DFT results

We ran DFT-PBEsol on selenium at the chlorine position in CsCl (cesium chloride) [Pm-3m] (1-in-16 replacement) and found that its calculated widest gap near the Fermi level is 3.762 eV and its calculated gap between filled and empty levels is 0.000 eV. Experimentally, undoped CsCl (Pm-3m) has a band gap of 8.3 eV.
When P substituting for C in Be2C [Fm-3m] (1 in 8) is calculated with DFT-PBEsol, the calculated widest gap near the Fermi level is 0.389 eV and the calculated gap between filled and empty levels is 0.000 eV.
When cadmium at the aluminum position (next to 1 Al and 3 S) in a sheet of ordered AlSe0.5S0.5 (12.5% Cd-doped) is calculated with DFT-PBEsol (remark: doubtful: the moment doesn't fit the electron count, so bands are partly filled on this k-mesh), the calculated widest gap near the Fermi level is 1.468 eV and the calculated gap between filled and empty levels is 0.000 eV.
When a neutral selenium vacancy in ordered HfS1.5Se0.5 [P3m1] (24 atoms per supercell) is calculated with DFT-HSE06, the calculated widest gap near the Fermi level is 1.293 eV, the calculated gap between filled and empty levels is 0.334 eV, the net spin moment of the cell is 0.000 μB and the largest spin moment on one atom is 0.001 μB.
We ran DFT (LDA) on ordered Ge0.25Si0.75O2 [C2/m] and found that its calculated widest gap near the Fermi level is 3.816 eV and its calculated gap between filled and empty levels is 3.816 eV.
We ran r²SCAN+rVV10 on vanadium at the tungsten position in SrWO4 (strontium tungsten oxide) [I4_1/amd] (25% V-doped) and found that its calculated widest gap near the Fermi level is 3.963 eV and its calculated gap between filled and empty levels is 0.268 eV.
When a neutral gallium vacancy in In2GaP3 (indium gallium phosphide) [P3m1] (24 atoms per supercell) is calculated with r²SCAN+D3(BJ)-ATM, the calculated widest gap near the Fermi level is 1.117 eV and the calculated gap between filled and empty levels is 0.000 eV.
We ran DFT-PBE on beta-Si3N4 [P6_3/m] and found that its calculated widest gap near the Fermi level is 4.189 eV and its calculated gap between filled and empty levels is 4.189 eV. Experiment gives Si3N4 (amorphous) a band gap of 5.0 eV (approximate value).
When phosphorus at the oxygen position (next to 1 Ga and 3 In) in GaZnInO4 (gallium zinc indium oxide) [R3m] (1-in-16 replacement) is calculated with DFT-HSE06, the calculated widest gap near the Fermi level is 0.756 eV, the calculated gap between filled and empty levels is 0.000 eV, the net spin moment of the cell is 1 μB and the largest spin moment on one atom is 0.298 μB. As measured, undoped GaZnInO4 (R-3m) has a band gap of 3.5 eV (single crystal).
When wurtzite ZnS is calculated with DFT-PBEsol, the calculated widest gap near the Fermi level is 2.151 eV and the calculated gap between filled and empty levels is 2.151 eV. Experimentally, it has a band gap of 3.91 eV (2H, 2 K, gap at Gamma).
We ran DFT-PBEsol on carbon at the nitrogen position (site 4 of 4) in ordered Mg0.5Zn0.5SiN2 [P2_1] (12.5% C-doped) and found that its calculated widest gap near the Fermi level is 2.459 eV and its calculated gap between filled and empty levels is 0.389 eV.
We ran DFT (LDA) on a neutral O vacancy (site 1 of 6) in Be5ZnO6 [Cm] (36-atom cell) and found that its calculated widest gap near the Fermi level is 2.950 eV and its calculated gap between filled and empty levels is 2.950 eV.
We ran PBE0@PBE on nitrogen at the oxygen position (next to 1 Si and 2 Sn) in ordered Sn0.75Si0.25O2 [Cmmm] (1-in-16 replacement) and found that its calculated widest gap near the Fermi level is 3.395 eV, its calculated gap between filled and empty levels is 3.395 eV, its net spin moment of the cell is 1 μB and its largest spin moment on one atom is 0.306 μB.
When a neutral oxygen vacancy (3-fold site) in Ga3PO7 [R3m] (33 atoms per supercell) is calculated with DFT (LDA), the calculated widest gap near the Fermi level is 2.707 eV and the calculated gap between filled and empty levels is 2.707 eV.
We ran r²SCAN+rVV10 on a neutral oxygen vacancy (site 2 of 5) in ZrSnHf2Si4O16 [Immm] (24 atoms per supercell) and found that its calculated widest gap near the Fermi level is 1.827 eV and its calculated gap between filled and empty levels is 1.385 eV.
When silver at the magnesium position (site 1 of 4) in ordered Mg0.875Zn0.125S [Cmmm] (1-in-21 replacement) is calculated with DFT-PBEsol, the calculated widest gap near the Fermi level is 1.340 eV and the calculated gap between filled and empty levels is 0.000 eV.
We ran DFT-PBE on a neutral gallium vacancy (site 2 of 2) in ScGa2AlO6 (scandium gallium aluminum oxide) [R3] (40 atoms per supercell) and found that its calculated widest gap near the Fermi level is 3.666 eV and its calculated gap between filled and empty levels is 0.016 eV.
When ordered Mg0.375Cd0.125Zn0.5O [Pm] is calculated with HSE06@PBE, the calculated widest gap near the Fermi level is 3.027 eV and the calculated gap between filled and empty levels is 3.027 eV.
We ran r²SCAN+rVV10 on PbTi3O8 [Cmmm] and found that its calculated widest gap near the Fermi level is 1.490 eV and its calculated gap between filled and empty levels is 1.490 eV.
We ran HSE06@PBE on sulfur at the chlorine position (site 4 of 8) in ordered Mg0.25Zn0.75Cl2 [P1] (1-in-16 replacement) and found that its calculated widest gap near the Fermi level is 2.884 eV, its calculated gap between filled and empty levels is 2.320 eV, its net spin moment of the cell is 1 μB and its largest spin moment on one atom is 0.460 μB.
When ordered Hf0.25Zr0.75O2 [I-42m] is calculated with HSE06@PBE, the calculated widest gap near the Fermi level is 6.157 eV and the calculated gap between filled and empty levels is 6.157 eV.
When a neutral Sn vacancy in TiSn3S8 [R-3m] (24-atom cell) is calculated with DFT-PBEsol, the calculated widest gap near the Fermi level is 0.819 eV and the calculated gap between filled and empty levels is 0.819 eV.
When ordered Na0.75Li0.25AlO2 [C2] is calculated with DFT-HSE06, the calculated widest gap near the Fermi level is 5.660 eV and the calculated gap between filled and empty levels is 5.660 eV.
We ran mBJ on molybdenum at the tantalum position in Li2TaSbO6 [R3] (1-in-4 replacement) and found that its calculated widest gap near the Fermi level is 2.715 eV and its calculated gap between filled and empty levels is 0.000 eV.